Calculated properties

Compound	Symmetry	Case	Theory	Remark	Volume per atom [A^3/atom]	observed
CdHgZn2S4	P3m1	P3m1 order with 10% unlike pairs	GGA-PBEsol	-	22.0	-
Cs2PbSnBr6	Fm-3m	-	LDA	-	37.7	-
Al3 In1 O8 Zn2	R-3m	8 GPa	PET-MAD-S 1.6 (machine-learned potential)	-	9.8	-
Al1 As1 In1 P1	Pmm2	-	PET-MAD-S 1.6 (machine-learned potential)	-	24.2	-
BaSrHf2O6	P4/mmm	at 2.5 GPa	GGA-PBE	-	14.4	-
Ga2O3 (gallium sesquioxide)	P3121	-	GGA-PBEsol	-	13.3	Ga2O3 (C2/m): volume = 10.44 Å³/atom (273 K, diffraction)
dicesium tin hexaiodide double perovskite	-	+1% strain applied along the [111] axis	PET-OMat-S (machine-learned potential)	-	49.0	unstrained Cs2SnI6 (Fm-3m): volume = 43.67 Å³/atom (293 K, diffraction)
HfO2 (hafnium(IV) oxide)	P42/nmc	-	optB88-vdW	-	11.0	HfO2 (P21/c): volume = 11.53 Å³/atom (diffraction)
Cu1 Ge1 O2	C2/m	3 GPa	rev-vdW-DF2	-	10.8	-
Se1 Te3 W2	P3m1	-	rev-vdW-DF2	-	24.2	-
F4 K1 Na1 Ni1	Fmm2	biaxial ε∥ = +2%, (110) plane	PET-OMat-S+D3(BJ) (machine-learned potential)	-	14.5	-
Cd1 Cl6 Cs2 Sn1	P4/mmm	8 GPa	LDA	-	25.2	-
Ca1 Cd1 Li4 Sn2	R-3m	-	GGA-PBE	-	20.6	-
Co1 Fe5 Ni1 Pt1	P4/mmm	-0.8% strain applied along the [010] axis	MACE-MPA-0 (machine-learned potential)	-	12.4	-
CuBiF4	R-3m	-	PET-MAD-S 1.6 (machine-learned potential)	-	14.0	-
Co5 Cu1 Pt2	P3m1	-	LDA	-	11.7	-
La1 Lu1 Ni2 O6	Imm2	ferromagnetic	GGA-PBE	doubtful	11.2	-
LiZnPO4 (lithium zinc orthophosphate)	I-4	-2% strain applied along the [001] axis	PET-OMat-S (machine-learned potential)	-	12.3	unstrained LiZnPO4 (Cc): volume = 12.02 Å³/atom (diffraction)
MoRe	Cmm2	at 9 GPa	GGA-PBE	-	15.0	-
Mo3 Te3 Tl1	P63/m	biaxial ε∥ = -1.5%, (10-10) plane	GGA-PBEsol	-	24.7	unstrained Mo3 Te3 Tl1 (P63/m): volume = 25.20 Å³/atom (diffraction)
B2 indium monobismuthide	-	-	LDA	-	27.8	InBi (P4/nmm): volume = 29.88 Å³/atom (diffraction)
Pd1 S4 Zr1	P2/m	-	rVV10	-	20.9	-
Al6 Nb1 Ta1	C2/m	-	GGA-PBEsol	-	15.6	-
In3AlO6	R3	-	SevenNet-0 (machine-learned potential)	-	12.0	-
Sr2HfTiO6	P4/mmm	-	GGA-PBE	-	13.3	-
Ge2 Mg1 O6 Zn1	Cm	-	r²SCAN	-	10.8	-
Pb3 Sr4	I-43d	-	GGA-PBE	doubtful	38.9	-
MnSO4 (manganous sulfate)	Cmcm	+1.6% strain applied along the [010] axis	GGA-PBE	-	12.7	unstrained MnSO4 (Cmcm): volume = 12.09 Å³/atom (diffraction)
Mg3 O4 Zn1	C2/m	-	SevenNet-l3i5+D3(BJ) (machine-learned potential)	-	9.5	-
Pt1 Sn1 Th1	F-43m	-	r²SCAN	-	26.2	-
1T-platinum ditelluride	-	+2% strain applied along the [0001] axis	r²SCAN+D3(BJ)	-	25.1	unstrained PtTe2 (P-3m1): volume = 24.43 Å³/atom (diffraction)
Ba3 Hf1 O9 Ti2	Pmm2	biaxial ε∥ = -1.2%, (100) plane	GGA-PBE	-	13.6	-